Computed values

TiRu2MoN4 (P3m1) / MACE-MPA-0 (machine-learned potential) (remark: without LO-TO splitting) / highest phonon wavenumber at q = 0 (without LO–TO splitting) 535 cm-1
Gd3Pb7 (Cmmm, no. 65) / r2SCAN meta-GGA (remark: without LO-TO splitting) / highest phonon wavenumber at q = 0 (without LO–TO splitting) 116 cm-1
In3BNAs3 (R3m, no. 160) / MACE-MPA-0 (machine-learned potential) (remark: without LO-TO splitting) / highest phonon wavenumber at q = 0 (without LO–TO splitting) 600 cm-1
Ti8Ru3Pd (P4/mmm, no. 123) / DFT (PBEsol) (remark: without LO-TO splitting) / highest phonon wavenumber at q = 0 (without LO–TO splitting) 333 cm-1
Ta8Sb (I4/mmm, no. 139) / PET-OMat-S (machine-learned potential) (remark: without LO-TO splitting) / highest phonon wavenumber at q = 0 (without LO–TO splitting) 167 cm-1
Sc2HfIn (P4/mmm) / HSE12s (remark: without LO-TO splitting) / highest phonon wavenumber at q = 0 (without LO–TO splitting) 202 cm-1
Al2Si2O7 (Fd-3m, no. 227), with the lattice vectors of Sc2Si2O7 / PET-OMat-S (machine-learned potential) (remark: without LO-TO splitting) / highest phonon wavenumber at q = 0 (without LO–TO splitting) 839 cm-1
C5H5Br2N (Pca2_1, no. 29), under 1.5 GPa / r2SCAN+D3(BJ) (remark: without LO-TO splitting) / highest phonon wavenumber at q = 0 (without LO–TO splitting) 3231 cm-1
AuCuSe (Cmcm, no. 63) / MACE-MPA-0 (machine-learned potential) (remark: without LO-TO splitting) / highest phonon wavenumber at q = 0 (without LO–TO splitting) 219 cm-1
GaBN2 (P-6m2, no. 187) / rev-vdW-DF2 (remark: without LO-TO splitting) / highest phonon wavenumber at q = 0 (without LO–TO splitting) 1035 cm-1
Y4AlS3 (I4/mmm, no. 139) / PET-OMat-S (machine-learned potential) (remark: without LO-TO splitting) / highest phonon wavenumber at q = 0 (without LO–TO splitting) 327 cm-1
YInAl2O6 (Cm, no. 8) / r2SCAN meta-GGA (remark: without LO-TO splitting) / highest phonon wavenumber at q = 0 (without LO–TO splitting) 817 cm-1
Bi4SeTe5 (Imm2) / SevenNet-l3i5 (machine-learned potential) (remark: without LO-TO splitting) / highest phonon wavenumber at q = 0 (without LO–TO splitting) 113 cm-1
Co2PdPt2 (C2/m, no. 12) / EAM (force field) (remark: without LO-TO splitting) / highest phonon wavenumber at q = 0 (without LO–TO splitting) 248 cm-1
CdZn3S2Te2 (R3m, no. 160) / Stillinger-Weber (force field) (remark: without LO-TO splitting) / highest phonon wavenumber at q = 0 (without LO–TO splitting) 435 cm-1
Sc3AsSeS (Imm2, no. 44) / SevenNet-0 (machine-learned potential) (remark: without LO-TO splitting) / highest phonon wavenumber at q = 0 (without LO–TO splitting) 234 cm-1
LuZn2SbO6 (R3, no. 146) / DFT (PBEsol) (remark: without LO-TO splitting) / highest phonon wavenumber at q = 0 (without LO–TO splitting) 691 cm-1
Li3PdGa2Al3 (P-62m, no. 189) / PET-MAD-S 1.6 (machine-learned potential) (remark: without LO-TO splitting) / highest phonon wavenumber at q = 0 (without LO–TO splitting) 381 cm-1
CoWAs2 (P6_3/mmc, no. 194) / PET-OMat-S (machine-learned potential) (remark: without LO-TO splitting) / highest phonon wavenumber at q = 0 (without LO–TO splitting) 257 cm-1
K3Rb3H4Cl2 (C2) / PET-MAD-S 1.6 (machine-learned potential) (remark: without LO-TO splitting) / highest phonon wavenumber at q = 0 (without LO–TO splitting) 635 cm-1
AlB2 (P6/mmm) / DFT (PBEsol) (remark: without LO-TO splitting) / highest phonon wavenumber at q = 0 (without LO–TO splitting) 984 cm-1; vs expt.: highest zone-centre phonon = 980 cm⁻¹ (hexagonal AlB2-type, Raman scattering)
Hf3Zr3PtCu (R3, no. 146) / DFT (PBEsol) (remark: without LO-TO splitting) / highest phonon wavenumber at q = 0 (without LO–TO splitting) 232 cm-1
Hf2GeAs3 (P-4m2, no. 115) / DFT (PBEsol) (remark: without LO-TO splitting) / highest phonon wavenumber at q = 0 (without LO–TO splitting) 214 cm-1
RuPtNi3Al5 (P4mm, no. 99) / PET-OMat-S (machine-learned potential) (remark: without LO-TO splitting) / highest phonon wavenumber at q = 0 (without LO–TO splitting) 386 cm-1
FeIr6Cu (P4/mmm, no. 123) / DFT-LDA (remark: doubtful; without LO-TO splitting) / highest phonon wavenumber at q = 0 (without LO–TO splitting) 240 cm-1
Sc2MnIr2NiAl2 (P-4m2, no. 115) / PET-OMat-S (machine-learned potential) (remark: without LO-TO splitting) / highest phonon wavenumber at q = 0 (without LO–TO splitting) 314 cm-1
Cs2AgInCl6 double perovskite / DFT (PBEsol) (remark: without LO-TO splitting) / highest phonon wavenumber at q = 0 (without LO–TO splitting) 276 cm-1; vs expt.: highest zone-centre phonon = 298 cm⁻¹ (powder, Raman spectroscopy)
BaLaTi2S5 (P4/mmm, no. 123) / DFT (PBEsol) (remark: without LO-TO splitting) / highest phonon wavenumber at q = 0 (without LO–TO splitting) 432 cm-1
CO2 (Cmce, no. 64), under 0.5 GPa / rVV10 (remark: without LO-TO splitting) / highest phonon wavenumber at q = 0 (without LO–TO splitting) 2297 cm-1; vs expt.: CO2 (alpha-CO2 (cubic), Pa-3): highest zone-centre phonon = 2344 cm⁻¹ (film, 65 K, infrared transmission spectroscopy)
HfZrNb6N8 (Fmmm) / SevenNet-0 (machine-learned potential) (remark: without LO-TO splitting) / highest phonon wavenumber at q = 0 (without LO–TO splitting) 573 cm-1
YInRu2O7 (Imma, no. 74) / SevenNet-l3i5 (machine-learned potential) (remark: not the ground state; without LO-TO splitting) / highest phonon wavenumber at q = 0 (without LO–TO splitting) 598 cm-1
MgCdHg2Se4 (I-42m, no. 121) / SevenNet-0 (machine-learned potential) (remark: without LO-TO splitting) / highest phonon wavenumber at q = 0 (without LO–TO splitting) 240 cm-1